Computed values

Ta2CrC3 (space group P-3m1) by r2SCAN -> formation energy -0.47 eV/atom
Pt₃Ni₃Sn₂ (space group P4̄m2), -2.4% uniaxial strain along [110] by PBEsol -> volume 14.2 Å³/atom
ordered Sn₀.₄Si₀.₆ (space group C2/m) by LDA -> computed band gap 0.18 eV
CaZn2P2 (space group P-3m1), +2% biaxial strain in the (0001) plane, other dimensions held by SCAN -> mean electron effective mass 0.32 m_e
KAlF4 (space group I-4m2) by LDA -> formation energy -3.43 eV/atom
HfWSi (space group P3m1) by PBEsol -> lowest optical phonon at the zone centre (negative if imaginary) 111.2 cm⁻¹
YAlN₂ (space group P4/mmm), on the lattice of ScAlN2 by PBE -> computed band gap 0.19 eV
ordered Ta₀.₅Nb₀.₅ZrSi₂ (space group Pmmm), at 2.5 GPa by PBE -> density of states within about 0.2 eV of the Fermi level 0.461 states/eV per atom
Cd₂ZnTe₃ (space group I4̄m2), -3% biaxial strain in the (001) plane by LDA -> computed smallest direct gap 0.432 eV
ZrSi2O6 (space group C222), +3.6% biaxial strain in the (001) plane, other dimensions held by r2SCAN -> mean electron effective mass 0.74 m_e
ZrPtGe (space group P4̄3m) by PET-MAD-S 1.6 (machine-learned potential) -> volume 20.6 Å³/atom; vs measured: ZrPtGe (Pnma): volume = 16.91 Å³/atom (295 K, diffraction)
SrMnSO₂ (space group P4/mmm) by LDA (remark: not the ground state) -> volume 13.4 Å³/atom
HfSiC₂ (space group P6₃mc) by PBEsol (remark: without LO-TO splitting) -> highest zone-center phonon frequency 839 cm-1
ordered Al₂P₀.₅Sb₀.₅Bi (space group Pmm2) by PBEsol -> bulk modulus 54 GPa
Cd₂PtZn (space group P4/mmm), -2.4% biaxial strain in the (001) plane by PBEsol (remark: doubtful) -> energy relative to the unstrained cell 7.794 meV/atom
ScTlSe₂ (space group R3̄m) by RPBE -> volume 28.2 Å³/atom